First-principles data

Experiment gives SrTaNO2 (I4/mcm) an optical gap of 2.1 eV (powder, diffuse reflectance onset). When SrTaNO2 [Ima2] is calculated with GW (G0W0 from PBEsol), the theoretical smallest direct gap is 1.781 eV.
We ran AM05 on AlPS2Se2 [P1] (remark: doubtful) and found that its hole mass (harmonic mean over directions) is 0.934 m_e.
We ran LDA on Ta2WS4Te2 [P3m1] (remark: doubtful: it includes the strain energy of another functional's geometry) and found that its formation energy is -0.83 eV per atom.
We ran WC on tin telluride [Pnma] (remark: doubtful: it includes the strain energy of another functional's geometry) and found that its energy relative to the NiAs type structure is -21.43 meV/atom.
We ran GGA-PBEsol on InAg2Sb [P21/m] and found that its formation energy is 0.03 eV per atom.
When C5H7Cl2N5 [Pnma] is calculated with LDA (remark: doubtful: it includes the strain energy of another functional's geometry), the formation energy is -0.43 eV per atom.
We ran GGA-PBEsol on MnCo2Pt4Ni [P2/m] and found that its magnetic moment is 1.11 μB per atom.
We ran r²SCAN on MnRu4Pb3 [I4/mmm] and found that its lattice constant a is 4.587 Å, its lattice constant c is 12.90 Å, its density is 13.23 g/cm³, its mean distance to the nearest neighbour is 2.777 Å, its shortest distance from Mn to its first shell of neighbours is 2.785 Å and its longest distance from Mn to its first shell of neighbours is 2.785 Å.
We ran HSE on CrTi5ZrN7 [R3m] and found that its theoretical band gap is 0.00 eV.
When Sn2MnSe3S3 [Cm] is calculated with HSE (remark: doubtful: it includes the strain energy of another functional's geometry), the formation energy is -0.39 eV per atom.
We ran r²SCAN on RbGdSeS [P2/m] (remark: doubtful) and found that its electron effective mass is 0.52 electron masses.
When CaBiSeS [R3m] is calculated with HSE, the theoretical band gap is 0.00 eV.
We ran r²SCAN on MnCoSn2 [P6/mmm] (spins parallel) and found that its theoretical band gap is 0.00 eV.
When TiMnIrRu [P42/mmc] is calculated with PET-OMat-S (machine-learned potential), the formation energy is -0.50 eV per atom.
We ran rev-vdW-DF2 on Ni2CuIn5 [Imm2] and found that its density of states within about 0.2 eV of the Fermi level is 0.475 states/eV per atom.
We ran HSE on Sr2BiPO6 [Cmc21] and found that its formation energy is -2.60 eV per atom.
We ran PET-MAD-S 1.6 (machine-learned potential) on LaRuIrAsP [C222] and found that its bulk modulus is 113 GPa.
We ran GGA-PBEsol on Rb2PbCd2Se4 [C2/m] and found that its volume is 30.4 Å³ per atom.
When LaPd4Zn [P-6m2] is calculated with SevenNet-0 (machine-learned potential), the lowest optical phonon at the zone centre (negative if imaginary) is -41.30 cm⁻¹.
Experiment gives Hg2NBr (phase not stated) a formation enthalpy of 15 kcal/mol. When hexagonal bromide of Millon's base is calculated with GGA-PBEsol, the formation energy is 0.10 eV per atom.
We ran rev-vdW-DF2 on PSeCl [P21/m] and found that its formation energy is -0.28 eV per atom.
We ran GGA-PBEsol on Hf3ScP4 [P3m1] and found that its formation energy is -1.41 eV per atom.
We ran HSE on Na3Ag3As2 [R-3m] and found that its onset of strong absorption (10 per μm) is 1.417 eV, its reflectance at 589 nm is 35.28 %, its refractive index at 589 nm is 3.711, its extinction coefficient at 589 nm is 0.860, its refractive index at 193 nm is 1.137 and its extinction coefficient at 193 nm is 1.607.
When Ta2GaCl6 [C2/m] ((001)-plane biaxial strain: -1%) is calculated with rev-vdW-DF2, the theoretical band gap is 0.00 eV.
We ran HSE on Mg2AsN3 [Cmc21] and found that its longest distance from As to its first shell of neighbours is 1.851 Å.
We ran rSCAN on CaPbCl4 [C2/m] and found that its electron effective mass is 0.95 electron masses.
When Zn5Mn2Sb [I4mm] is calculated with GGA-PBEsol (remark: not the ground state), the volume is 15.5 Å³ per atom.
As measured, Cu3AsS4 (Pmn21) has a volume of 18.46 Å³/atom (diffraction). When Cu3AsS4 [Pmn21] is calculated with GGA-PBEsol, the volume is 17.9 Å³ per atom.
When LaCdGeI [R-3m] is calculated with HSE06+D3(BJ), the theoretical band gap is 1.18 eV.
We ran GGA-PBEsol on Pb2HgSnTeSe3 [Pm] (at 1.5 GPa) and found that its volume is 26.9 Å³ per atom.
When NbW7 [P4/mmm] (under uniaxial strain of +1.2% in the [110] direction) is calculated with r²SCAN-L, the theoretical band gap is 0.00 eV.
We ran HSE12s on Ba3ScAlO6 [Cmcm] and found that its theoretical band gap is 3.35 eV.